Calculated properties

MS2 run on marcasite-type RuAs2 [Pnnm], +0.8% biaxial strain in the (001) plane finished: atomic volume = 16.7 Å³ per atom; vs experiment: unstrained RuAs2 (Pnnm): volume = 16.61 Å³/atom (diffraction)
PET-OMat-S+D3(BJ) (machine-learned potential) run on CuPt-ordered In0.5Ga0.5P [#160] finished: atomic volume = 22.9 Å³ per atom
PET-OMAD-S (machine-learned potential) run on rhombohedral rhenium iridium copper phosphide (ReIrCu2P6) [#148], at 4 gigapascals finished: atomic volume = 15.2 Å³ per atom
DFT (LDA) run on Hg2STe [P-4m2], +1% uniaxial strain along [001] finished: atomic volume = 29.1 Å³ per atom